{"formula": "ScZn₃GaO₆", "sg": "No. 160", "xc": "MACE-MPA-0 (machine-learned potential)", "isotropic shear modulus μ (Hill approximation) [GPa]": 51.62, "modulus of elasticity (Hill average) [GPa]": 138.7, "single-crystal elastic constant C11 [GPa]": 228.6, "single-crystal elastic constant C12 [GPa]": 119.7, "single-crystal elastic constant C13 [GPa]": 97.77, "single-crystal elastic constant C33 [GPa]": 238.3}
{"formula": "Sc₂HfCu", "sg": "No. 123", "xc": "HSE06", "E_form [eV per atom]": -0.09}
{"formula": "Sr2PtSe", "sg": "P4/mmm", "xc": "PET-MAD-S 1.6 (machine-learned potential)", "single-crystal elastic constant C44 [GPa]": 17.97, "polycrystalline Poisson's ratio ν (Hill average)": 0.249, "polycrystalline P-wave velocity [km/s]": 3.567, "polycrystalline transverse sound velocity [km/s]": 2.061, "ΘD (elastic) [K]": 219.9}
{"formula": "SrCuZnGa₂", "sg": "No. 119", "case": "at the lattice parameters of SrAuZnGa₂", "xc": "r²SCAN", "average nearest-neighbor distance [angstrom]": 2.731, "average Cu-site bond length (4 nearest neighbors) [angstrom]": 2.561}
{"formula": "SrCd₂Bi₂", "sg": "No. 164", "xc": "HSE06", "K0 [GPa]": 36}
{"formula": "CsGeSe₃", "sg": "No. 2", "case": "at the lattice parameters of CsSnSe₃", "xc": "HSE06", "computed electronic band gap [eV]": 1.93}
{"formula": "TaTi₃Si₄", "sg": "No. 6", "xc": "PBEsol", "E_form [eV per atom]": -0.78}
{"formula": "K₂AlF₆", "sg": "No. 164", "xc": "SevenNet-l3i5 (machine-learned potential)", "E_form [eV per atom]": -2.92}
{"formula": "Au₂AgIn₂Sn", "sg": "No. 115", "case": "under biaxial strain of -2.25% in the (001) plane", "xc": "HSE06", "DOS within ~0.2 eV of EF [states/eV per atom]": 0.283, "average in-plane stress (tensile positive) [GPa]": -1.352}
{"formula": "RbYS₂", "sg": "No. 166", "xc": "PBEsol", "lowest ω_opt(Γ) (< 0 if imaginary) [cm⁻¹]": 77.85, "ε∞ (isotropic average)": 5.013, "polarization-averaged long-wavelength refractive index": 2.239, "optical anisotropy Δn (ne − no)": -0.248}
{"formula": "NbCo₂", "sg": "No. 71", "xc": "PBEsol", "volumetric mass density [g/cm^3]": 9.318, "average nearest-neighbor distance [angstrom]": 2.509, "length of lattice vector a [angstrom]": 2.683, "lattice parameter b [angstrom]": 3.507, "c-axis length [angstrom]": 7.985, "average Co-site bond length (12 nearest neighbors) [angstrom]": 2.603}
{"formula": "CuRh₂Zn", "sg": "No. 119", "xc": "HSE06", "E_form [eV per atom]": -0.19}
{"formula": "Hf₃Se₂", "sg": "No. 139", "case": "+0.5% strain applied along the [110] axis", "xc": "LDA", "atomic volume [A^3/atom]": 20.0}
{"formula": "BN", "sg": "F-43m", "case": "-0.5% biaxial strain in the (111) plane", "xc": "PET-OMAD-S (machine-learned potential)", "atomic volume [A^3/atom]": 5.8, "lab value": "unstrained BN (F-43m): volume 5.91 Å³/atom (diffraction)"}
{"formula": "β-BeO", "case": "+1.5% strain applied along the [100] axis", "xc": "LDA", "atomic volume [A^3/atom]": 7.0, "lab value": "unstrained BeO (P42/mnm): volume 6.97 Å³/atom (diffraction)"}
{"formula": "Pt₄NiHg", "sg": "No. 123", "xc": "HSE06", "computed electronic band gap [eV]": 0.00}
{"formula": "ordered LiCaP₀.₅As₀.₅", "sg": "No. 187", "xc": "MACE-MPA-0 (machine-learned potential)", "remark": "without LO-TO splitting", "highest Γ-point phonon frequency [cm⁻¹]": 405}
{"formula": "CaHg₂Zn₂Se₅", "sg": "No. 119", "xc": "r²SCAN", "E_form [eV per atom]": -0.80}
{"formula": "NbO2F", "sg": "Imma", "xc": "HSE06", "atomic volume [A^3/atom]": 15.0}
{"formula": "tetragonal SiS₂", "case": "under biaxial strain of +1.6% in the (001) plane", "xc": "PBEsol", "atomic volume [A^3/atom]": 22.0, "lab value": "unstrained SiS2 (I-42d): volume 21.34 Å³/atom (diffraction)"}
{"formula": "ordered Mg₀.₄Cd₀.₆S₀.₂Se₀.₈", "sg": "No. 44", "xc": "HSE06", "computed min. direct gap [eV]": 2.318}
{"formula": "SiGe₄C", "sg": "No. 156", "case": "at 4.5 GPa", "xc": "vdW-DF3-opt2", "atomic volume [A^3/atom]": 18.0}
{"formula": "Ru3Zn", "sg": "P-6m2", "xc": "HSE06", "computed electronic band gap [eV]": 0.00}
{"formula": "SrAg₂PbGe", "sg": "No. 44", "xc": "AM05", "DOS within ~0.2 eV of EF [states/eV per atom]": 0.323}
{"formula": "Pd₃AgCu₂", "sg": "No. 123", "xc": "PBEsol", "out-of-plane (c-axis) ρλ product [10⁻¹⁶ Ω m²]": 15.86, "polycrystalline Poisson's ratio ν (Hill average)": 0.389, "polycrystalline P-wave velocity [km/s]": 4.530, "polycrystalline transverse sound velocity [km/s]": 1.932, "ΘD (elastic) [K]": 270.6}
{"formula": "SnCo₃Ge₂", "sg": "No. 191", "xc": "r²SCAN", "E_form [eV per atom]": -0.08}
{"formula": "BaO4", "sg": "P2/m", "case": "on the lattice of CaO4", "xc": "rVV10", "lowest ω_opt(Γ) (< 0 if imaginary) [cm⁻¹]": -180.1}
{"formula": "LaPtAs", "sg": "No. 109", "case": "under biaxial strain of -1.5% in the (110) plane", "xc": "SevenNet-0 (machine-learned potential)", "atomic volume [A^3/atom]": 22.8}
{"formula": "Ir₃Zn", "sg": "No. 123", "xc": "PBEsol", "ΘD (elastic) [K]": 373.4}
{"formula": "ZrTiPt2Si2", "sg": "P-4m2", "xc": "sX-LDA", "lowest ω_opt(Γ) (< 0 if imaginary) [cm⁻¹]": 102.9}
{"formula": "NbCoMo₄", "sg": "No. 35", "case": "under biaxial strain of +0.8% in the (001) plane", "xc": "HISS", "computed electronic band gap [eV]": 0.00}
{"formula": "B2PAs", "sg": "Pmc21", "case": "+2.4% biaxial strain in the (001) plane", "xc": "rSCAN", "strain energy per atom [meV per atom]": 18.66, "average in-plane stress (tensile positive) [GPa]": 9.494}